Computed values

Compound; Space group; Case; Method; Remark; Result; experiment
PbNiPt2O6; Cmmm; -; PBEsol; -; volume 11.9 Å³/atom; -
chalcopyrite ZnSiAs2; -; -; PBEsol; -; calculated E_gap 1.03 eV; band gap = 1.7 eV
Ba4SnGeBi4; Cm; +1.2% biaxial strain in the (010) plane; r2SCAN; -; "maximum distance from Bi to its first-shell neighbors 2.991 angstrom; ε⊥ (normal to the (010) plane) -0.857 %"; -
Cr2O3; Immm; spins parallel; HSE06; -; calculated E_gap 2.69 eV; Cr2O3 (R-3c): band gap = 3.4 eV
Ga5H9; I4mm; at 1 GPa; G0W0+BSE; -; median photon energy of the optical transitions 5.784 eV; -
Bi2Zr3Sb; Cmcm; -4.5% uniaxial strain along [010]; SOGGA; -; electronic density of states near the Fermi level (within about 0.4 eV) 0.682 states/eV per atom; -
PtCd8; I4/mmm; -; HSE06; -; volume 20.3 Å³/atom; -
FeMoSrP2; I-4m2; spins up-up-down; r2SCAN; -; magnetic moment per atom 0.17 μB per atom; -
WIn6O12; R-3; +3.6% uniaxial strain along [0001]; r2SCAN; -; effective mass of electrons 0.26 m_e; -
Rb2SnPo2; Ibam; -; PBEsol; -; effective mass of electrons 0.72 m_e; -
W3SeS; Cmcm; on the lattice of Nb3SeS; BEEF-vdW; doubtful; electronic density of states near the Fermi level (within about 0.2 eV) 0.951 states/eV per atom; -
CdS; P3m1; -; GW (G0W0 from PBE); -; calculated E_gap 1.88 eV; CdS (P63mc): band gap = 2.42 eV (bulk)
Al7As4Sb3; R3; +2.4% uniaxial strain along [0001]; HSE06; -; mean transverse strain ε_trans -0.459 %; -
ZrAg2MgSe4; I-4; -; PET-OMat-S (machine-learned potential); -; volume 28.0 Å³/atom; -
CdAu2GeSe2Te2; Fmm2; -; SevenNet-0 (machine-learned potential); -; volume 29.9 Å³/atom; -
Zn2Rh4TiMg; P4/mmm; P4/mmm order with 67% unlike pairs; HSE06; doubtful: it includes the strain energy of another functional's geometry; relative energy vs. the P4/mmm ordering with 100% heteroatomic pairs 7.033 meV per atom; -
PdCo7; Imm2; -; MACE-MPA-0 (machine-learned potential); -; "polycrystalline shear modulus in the Voigt-Reuss-Hill approximation 88.72 GPa; Young's modulus E in the Hill approximation 230.5 GPa; VRH Poisson's ratio 0.299; vL (polycrystal) 5.762 km s⁻¹; transverse wave speed cT in a polycrystalline solid 3.085 km s⁻¹; Debye temperature (elastic) 453.7 K"; -
C26H26Br2N2Te3; P-1; -; r2SCAN+D3(BJ); doubtful; direction-averaged hole mass mh (harmonic mean) 3.903 m_e; -
GaAl6P4As3; R3m; -0.8% biaxial strain in the (0001) plane; PET-MAD-S 1.6 (machine-learned potential); -; "strain energy 1.517 meV per atom; average in-plane stress (tensile positive) -1.407 GPa"; -
In7PN4Sb2; R3m; -; GAM; doubtful: it includes the strain energy of another functional's geometry; formation enthalpy 0.40 eV/atom; -
RhZnH6; R-3; -; HSE06; -; calculated E_gap 0.00 eV; -
GaCo2Nb2As; I-42d; -; r2SCAN; -; direction-averaged hole mass mh (harmonic mean) 0.434 m_e; -
InGa6Sb7; R3m; -; PET-OMat-S (machine-learned potential); -; bulk modulus 42 GPa; -
Mn4Nb2GeSi; P4/mmm; -; BEEF-vdW; -; volume 13.2 Å³/atom; -
CoTeBr; P3m1; on the lattice of RhTeBr; vdW-DF2; -; "polycrystalline shear modulus in the Voigt-Reuss-Hill approximation 11.72 GPa; Young's modulus E in the Hill approximation 29.04 GPa; c11 67.33 GPa; c12 17.03 GPa; c13 6.02 GPa"; -
ilmenite-type MgGeO3; R-3; -1% uniaxial strain along [1-100]; rigid-ion Morse (force field); -; "strain energy 0.952 meV per atom; σ (uniaxial, tension positive) -3.109 GPa"; -
Hg2SnF6; P-62m; -; PBEsol; -; electronic density of states near the Fermi level (within about 0.2 eV) 0.132 states/eV per atom; -
AgCu2GaTe4; I-42m; -; SevenNet-0 (machine-learned potential); -; formation enthalpy -0.19 eV/atom; -
Pt5CuSi; P4/mmm; on the lattice of Pt5AgSi; HISS+SOC; -; electronic density of states near the Fermi level (within about 0.2 eV) 0.508 states/eV per atom; -
SrPtCu4; P-6m2; -; PET-OMat-S (machine-learned potential); -; volume 16.7 Å³/atom; -
In3La; Pm-3m; -; PET-MAD-S 1.6 (machine-learned potential); -; volume 26.6 Å³/atom; -
InIrSr; Pnma; -; PBEsol; -; volume 23.1 Å³/atom; -